Computed values

Calculations on Ru4Pt2NiAl7 in P4mm (-1.2% uniaxial strain along [110]) with DFT (LDA) yield a calculated E_gap of 0.0 eV.
Calculations on GeSiO4 in Cmmm (-0.5% biaxial strain in the (100) plane) with HSE06@PBE yield a calculated E_gap of 4.8 eV.
Calculations on InGa3Al2N6 in P3m1 (-1.2% biaxial strain in the (0001) plane) with HSE06@PBE yield a calculated E_gap of 1.9 eV.
Calculations on Pb2CGe in R3m with r²SCAN+SOC yield a calculated E_gap of 0.0 eV.
Calculations on WMo2VS8 in Pmm2 (-0.75% biaxial strain in the (100) plane) with DFT (PBE) yield a calculated E_gap of 0.0 eV.
Calculations on In2GaAlSb4 in P3m1 (+2.4% biaxial strain in the (0001) plane) with DFT (r2SCAN) yield a calculated E_gap of 0.0 eV.
With DFT (PBE), we obtain for Zr2CoCu in Pm (-1.5% uniaxial strain along [001]) a calculated E_gap of 0.0 eV.
With PBE0@PBE, we obtain for Ta3SeI7 in P63mc (at 4 GPa) a calculated E_gap of 1.8 eV.
With mBJ, we obtain for MgO2 in R-3m (+5.4% shear strain between [1-100] and [0001]) a calculated E_gap of 4.8 eV. As measured, MgO2 (Pa-3) has an optical gap of 4.41 eV (nanostructure, UV-Vis absorption).
Calculations on CaSrHf2O6 in P4/mmm (at 3 GPa) with TPSS yield a calculated E_gap of 3.9 eV.
With hybrid DFT (HSE06), we obtain for KLiS2 in P63/mmc a calculated E_gap of 2.0 eV.
Calculations on CoNiSi4 in P4/mmm (+2% biaxial strain in the (001) plane) with DFT (LDA) yield a calculated E_gap of 0.0 eV.
Calculations on In3GaAlN5 in R3m with DFT (PBE) (remark: doubtful: the gap is so narrow that the bands may be crossed or inverted) yield a calculated E_gap of 0.1 eV.
With hybrid DFT (HSE06), we obtain for AlTaO4 in Cmmm a calculated E_gap of 3.4 eV.
Calculations on Ti3Nb2VN6 in Amm2 (-1.5% biaxial strain in the (001) plane) with DFT (PBEsol) yield a calculated E_gap of 0.0 eV.
Calculations on Hf2ZrNbO8 in Pmm2 (-0.75% uniaxial strain along [100]) with DFT (LDA) yield a calculated E_gap of 0.0 eV.